Calculated properties

We ran r2SCAN on KTi6Ru6Al2Bi2 in P-4m2, no. 115 and found that its average volume per atom is 18 A^3/atom.

When Na2La2Ag(BO3)3 in Amm2, no. 38 is calculated with r2SCAN, the average volume per atom is 13 A^3/atom.

When Cs4TiO4 (cesium orthotitanate) in P42/nmc, no. 137 is calculated with r2SCAN, the average volume per atom is 24 A^3/atom.

Experimentally, AlTaO4 (C2/m) has a volume of 11.73 Å³/atom (diffraction). We ran r2SCAN on AlTaO4 (aluminum tantalate) in P42/n, no. 86 and found that its average volume per atom is 13 A^3/atom.

We ran r2SCAN on B11C3N10 in P-6m2, no. 187 and found that its average volume per atom is 9 A^3/atom.

We ran HSEsol on Ta3VSb12O32 in P1, no. 1 and found that its average volume per atom is 13 A^3/atom.

When Ba2Sc4Os2SnGe in Pmma, no. 51 is calculated with r2SCAN, the average volume per atom is 25 A^3/atom.

When TlIn5GaO9F3 in P1, no. 1 is calculated with r2SCAN+rVV10, the average volume per atom is 12 A^3/atom.

When Zn(OH)F (Pnma) is measured, the volume is 9.38 Å³/atom (diffraction). We ran r2SCAN on Zn(OH)F (zinc hydroxyfluoride) in Pnma, no. 62 and found that its average volume per atom is 9 A^3/atom.

We ran r2SCAN on InV2O4 in I41/amd and found that its average volume per atom is 12 A^3/atom.

When KCu2TaS4 in Ama2, no. 40 is calculated with r2SCAN, the average volume per atom is 24 A^3/atom.

When Ba3SrHf4O12 in I4/mmm, no. 139 is calculated with r2SCAN, the average volume per atom is 14 A^3/atom.

When Ba24Sb7(BO3)8Cl in Cm, no. 8 is calculated with HSEsol, the average volume per atom is 24 A^3/atom.

When DyMo6Se8 in R-3, no. 148 is calculated with r2SCAN, the average volume per atom is 21 A^3/atom.

We ran PBEsol on TaNiPd4Au4 in Cmmm, no. 65 and found that its average volume per atom is 15 A^3/atom.

We ran r2SCAN on HfV3WOs in R3m, no. 160 and found that its average volume per atom is 15 A^3/atom.

When In32BiP31 in P-43m, no. 215 is calculated with r2SCAN+rVV10, the average volume per atom is 26 A^3/atom.

When ScPd2 in P6222, no. 180 is calculated with r2SCAN+rVV10, the average volume per atom is 16 A^3/atom.

When Mg4NiRh6As6 in Im-3m, no. 229 is calculated with r2SCAN, the average volume per atom is 15 A^3/atom.

When TiV4O12 in P213, no. 198 is calculated with r2SCAN+U, the average volume per atom is 16 A^3/atom.

We ran HSE06 on Ba4La2Ti3Nb2O18 in R-3m, no. 166 and found that its average volume per atom is 13 A^3/atom.

When Fe2MnGa in P21/m, no. 11 is calculated with r2SCAN, the average volume per atom is 13 A^3/atom.

We ran r2SCAN+rVV10 on CaBi2S4 in R-3m, no. 166 and found that its average volume per atom is 25 A^3/atom.

When Ba8GdZrTi5TaO24 in Cm is calculated with r2SCAN, the average volume per atom is 14 A^3/atom.

When CsAg2Te2 in I4/mmm, no. 139 is calculated with r2SCAN, the average volume per atom is 33 A^3/atom.

When Zr5Ti7O24 in Pc, no. 7 is calculated with r2SCAN, the average volume per atom is 11 A^3/atom.

In the lab, Lu2Ge2O7 (P41212) shows a volume of 12.43 Å³/atom (diffraction). We ran r2SCAN+rVV10 on pyrochlore Lu2Ge2O7 in Fd-3m and found that its average volume per atom is 11 A^3/atom.

When InSiS3 in R-3 is calculated with r2SCAN+rVV10, the average volume per atom is 22 A^3/atom.

When Na2BaCuAlSi3 in Pmn21, no. 31 is calculated with r2SCANh, the average volume per atom is 24 A^3/atom.

When RbTh2P3 in P63/mmc is calculated with HSEsol, the average volume per atom is 29 A^3/atom.

We ran r2SCAN on Bi2ZnSnO8 in C2/c, no. 15 and found that its average volume per atom is 12 A^3/atom.

We ran r2SCAN on CoGe (cobalt monogermanide) in Pnma, no. 62 and found that its average volume per atom is 13 A^3/atom.